Calculated properties

When unstrained CdF2 (cubic fluorite, Fm-3m) is measured, the band gap is 8.0 eV. With DFT (PBEsol), we obtain for fluorite CdF2 [Fm-3m] (+0.8% biaxial strain in the (001) plane) a calculated Eg of 2.88 eV.
With hybrid DFT (HSE06), we obtain for cubic Rb₂S (at 8 GPa) a calculated Eg of 3.65 eV.
With MS2, we obtain for Au₃CsTe₂ [No. 164] (keeping the CsAu₃Se₂ lattice) a calculated Eg of 1.37 eV.
As measured, unstrained SnO2 (P42/mnm) has a band gap of 3.5 eV (approximate). With HSE06@PBE, we obtain for rutile SnO2 [P42/mnm] (-0.5% uniaxial strain along [001]) a calculated Eg of 2.76 eV.
With PBEsol0, we obtain for rock salt BaTe a calculated Eg of 2.88 eV.
In the lab, unstrained YS (Fm-3m) shows a band gap of 0 eV (a metal, no gap). With DFT (PBEsol), we obtain for NaCl-type YS (biaxially strained by -0.8% in the (001) plane) a calculated Eg of 0.00 eV.
Calculations on TlScSe2 [I4/mcm] with DFT (PBEsol) yield a calculated Eg of 1.17 eV.
With PBE0@PBE, we obtain for SrBr₂ [No. 225] (keeping the SrCl₂ lattice) a calculated Eg of 6.10 eV.
Calculations on AlBN2 [P-4m2] (-2% biaxial strain in the (110) plane) with DFT (PBE) yield a calculated Eg of 2.88 eV.
Calculations on Mg₂CdN₂ [No. 164] with GW (G0W0 from PBE) yield a calculated Eg of 0.93 eV.
In experiments on SiO2 (phase not stated), the band gap is 9.0 eV (300 K). Calculations on β-cristobalite SiO₂ [No. 122] with DFT-LDA yield a calculated Eg of 5.79 eV.
Measurements on AlH3 (R-3c) find an optical gap of 3.72 eV (powder, UV-vis diffuse reflectance absorption edge). With PBE0, we obtain for AlH3 [R-3c] a calculated Eg of 4.40 eV.
In the lab, unstrained SrSe (NaCl structure, Fm-3m) shows a band gap of 3.81 eV (2 K, indirect, X-Gamma). Calculations on rock-salt SrSe [Fm-3m] (+3% biaxial strain in the (001) plane) with DFT (PBEsol) yield a calculated Eg of 2.08 eV.
With PBEsol0, we obtain for NiHfGe [No. 216] (keeping the TiNiGe lattice) a calculated Eg of 1.55 eV.
Calculations on Be₂MgN₂ [No. 164] (-1% axial strain in the [0001] direction) with DFT (PBEsol) yield a calculated Eg of 4.07 eV.
Experiment gives Mg3Sb2 (P-3m1) a band gap of 0.82 eV (α, 298 K). With HSE06@PBE, we obtain for Mg₃Sb₂ [No. 164] a calculated Eg of 0.65 eV.
With DFT (PBE), we obtain for T2-Al₂MgC₂ (+2% axial strain in the [112̄0] direction) a calculated Eg of 1.58 eV.
Calculations on ordered Mg₀.₅Cd₀.₅Te [No. 115] with HSE06@PBE yield a calculated Eg of 2.27 eV.
With DFT (PBE), we obtain for Ga₂RuNb [No. 119] a calculated Eg of 0.00 eV.
With DFT (PBEsol), we obtain for ordered W₀.₇₅Mo₀.₂₅ [No. 221] a calculated Eg of 0.00 eV.
When ScAl2 (Fd-3m) is measured, the band gap is 0 eV (C15 (Cu2Mg type), a metal, no gap). With PBEsol+SOC, we obtain for C15 ScAl2 [Fd-3m] a calculated Eg of 0.00 eV.
Measurements on C (diamond, Fd-3m) at ambient pressure find a band gap of 5.4 eV (298 K). Calculations on cubic diamond (C) (at 6 GPa) with SCC-DFTB (tight binding) yield a calculated Eg of 7.01 eV.
With GW (G0W0 from PBEsol), we obtain for LaKTe₂ [No. 166] a calculated Eg of 2.47 eV.
With PBE0@PBE, we obtain for ordered BeTe₀.₇₅S₀.₂₅ [No. 215] a calculated Eg of 3.15 eV.
When CsCl (CsCl type, Pm-3m) is measured, the band gap is 8.3 eV (mostly low-temperature values). With r²SCAN+D3(BJ), we obtain for beta-CsCl a calculated Eg of 5.60 eV.
In experiments on unstrained AlAs (F-43m), the band gap is 2.16 eV. Calculations on AlAs (biaxially strained by -2% in the (111) plane) with GW (G0W0 from PBEsol) yield a calculated Eg of 1.81 eV.
Experiment gives ZnTe (P63mc) a band gap of 2.3 eV (nanostructure, micro-photoluminescence of single nanowires at room temperature). With GW (G0W0 from PBE), we obtain for wurtzite ZnTe [No. 186] a calculated Eg of 2.31 eV.
Calculations on layered α-AlLiO₂ (biaxially strained by +1.6% in the (112̄0) plane) with HSE06@PBE yield a calculated Eg of 8.01 eV.
Measurements on LiZnAs (F-43m) find a band gap of 1.5 eV (direct). With DFT (PBEsol), we obtain for half-Heusler LiZnAs [F-43m] a calculated Eg of 0.68 eV.
With DFT-LDA, we obtain for ScRbS₂ [No. 166] a calculated Eg of 1.46 eV.
In experiments on SnKAs (P63mc), the optical gap is 0.65 eV (from a Tauc plot for an indirect gap, at an unstated temperature, by diffuse reflectance). With GW (G0W0 from PBE), we obtain for SnKAs [No. 186] (remark: doubtful: the step to a band edge, which was taken from another method's bands, may not hold here) a calculated Eg of 0.77 eV.
Experiment gives CaCl2 (Pnnm) a band gap of 10.5 eV (single crystal, XPS and quantum yield). With GW (G0W0 from PBE), we obtain for orthorhombic CaCl2 [Pnnm] a calculated Eg of 8.64 eV.